Formula & Symmetry & Case & Functional & Result & measured \\
\hline
Sc3InO & Pm-3m & - & DFT (r2SCAN) & atomic volume 17 A^3/atom & - \\
SiO2: α-quartz with 1 O and 3 H added, and 1 Si removed, structure 41a4f3 & - & - & DFT (r2SCAN) & energy relative to the starting structure -11.59 eV & - \\
monoclinic ordered Sr$_{0.2}$Ca$_{0.8}$O & C2/m, no. 12 & - & G0W0 from r²SCAN & min. E$_g$^dir (G0W0, r2SCAN start) 6.64 eV; energy difference between the lowest direct and fundamental quasiparticle gaps (G₀W₀, r²SCAN starting point) 0.35 eV & - \\
rock-salt ZrO & Fm$\bar{3}$m, no. 225 & (111) surface plane & r²SCAN+rVV10 & E$_{surf}$ 0.6 J/m² & - \\
rhombohedral BaCeO3 & R-3c & - & DFT (r2SCAN) & density ρ 6.30 g/cc; decomposition energy ΔE$_d$ (compound minus competing phases) -36 meV per atom; E$_{coh}$ 6.33 eV per atom & BaCeO3 (perovskite type, Pnma): density 6.355 g/cm³ (X-ray cell volume) \\
orthorhombic RbNaTl$_2$OBr$_2$ & Imm2, no. 44 & - & rev-vdW-DF2 & density ρ 5.05 g/cc & - \\
monoclinic CaTiBr$_6$ & C2, no. 5 & - & rev-vdW-DF2 & net magnetic moment μ 0.0 μ_B/atom & - \\
MgO: MgO with 1 C, 1 O and 3 H added, and 1 Mg removed, in charge state +1, structure 85aaf4 & - & - & our DFT code (PBEsol) & energy relative to the starting structure -0.35 eV & - \\
monoclinic MnNi$_5$ & P2/m, no. 10 & - & DFT (r2SCAN) & density ρ 8.71 g/cc; decomposition energy ΔE$_d$ (compound minus competing phases) 74 meV per atom; E$_{coh}$ 4.48 eV per atom; DOS at E$_F$ 0.82 per eV per atom & - \\
orthorhombic NaMgVO$_4$ & Pnma, no. 62 & - & DFT (r2SCAN) & density ρ 3.19 g/cc; decomposition energy ΔE$_d$ (compound minus competing phases) 3 meV per atom; E$_{coh}$ 5.35 eV per atom & - \\
GaP doped with magnesium to 2×10¹⁶ cm⁻³ and strained by +0.43% & - & - & VASP (PBEsol) & E$_{bind}$ 44.5 meV; r$_{rms}$ 2.55 nm & - \\
tetragonal UOTe & P4/nmm, no. 129 & - & DFT (r2SCAN) & density ρ 10.20 g/cc; E$_{coh}$ 5.93 eV per atom; DOS at E$_F$ 0.23 per eV per atom & density 10.55 g/cm³ (tetragonal) \\
hexagonal EuSi$_2$ & P6/mmm, no. 191 & - & DFT (r2SCAN) & atomic volume 20 A^3/atom & volume 21.24 Å³/atom (diffraction) \\
Ge on SiGe at −1% strain & - & - & DFT (PBEsol) & absolute value of the barrier strain 3.10 % & - \\
cubic Rb$_2$ZrBr$_6$ & Fm$\bar{3}$m, no. 225 & - & r²SCAN+rVV10 & density ρ 4.14 g/cc; decomposition energy ΔE$_d$ (compound minus competing phases) -78 meV per atom; E$_{coh}$ 3.70 eV per atom & - \\
tetragonal Zr$_8$Pd$_4$H & P$\bar{4}$2m, no. 111 & spin polarization neglected & DFT (r2SCAN) & E$_{form}$ -0.5 eV per atom & - \\
B2 KBr & - & - & DFT (r2SCAN) & atomic volume 31 A^3/atom & KBr (Fm-3m): volume 35.94 Å³/atom (diffraction) \\
Hf(HPO3)2 & P-3m1 & - & DFT (r2SCAN) & optical dielectric constant calculated with r2SCAN 2.94 & - \\
tetragonal AcPdGe$_3$ & I4mm, no. 107 & interstitial H & DFT (r2SCAN) & binding energy E$_b$ of one inserted H atom -0.74 eV; change in cell volume induced by one extra hydrogen atom 5.0 Å³; change in total magnetization of the cell upon insertion of one H atom 0.00 μB & - \\
Cs2NaSbI6 & P21/c & - & r²SCAN+rVV10 & E$_{form}$ -1.2 eV per atom & - \\
rhombohedral ThNF & R$\bar{3}$m, no. 166 & (0001) surface plane & r²SCAN+rVV10 & E$_{surf}$ 0.2 J/m² & - \\
MgS & P63/mmc & - & a hybrid's calculation of manganese's light (HSE06 ΔSCF on r²SCAN+U's structure, scaled to measurement) & Mn²⁺ emission energy 1.81 eV & - \\
CsNb2S4 & Pmm2 & (010) surface & DFT (r2SCAN) & E$_{surf}$ 0.3 J/m² & - \\
Ti on 3-plane AlP on GaP(110) & - & - & our DFT code (PBE) & common logarithm of the midgap density of states (DOS) 13.04 per eV and cm²; ideal work of separation 2.14 J/m²; index of interface behaviour S 0.12 & - \\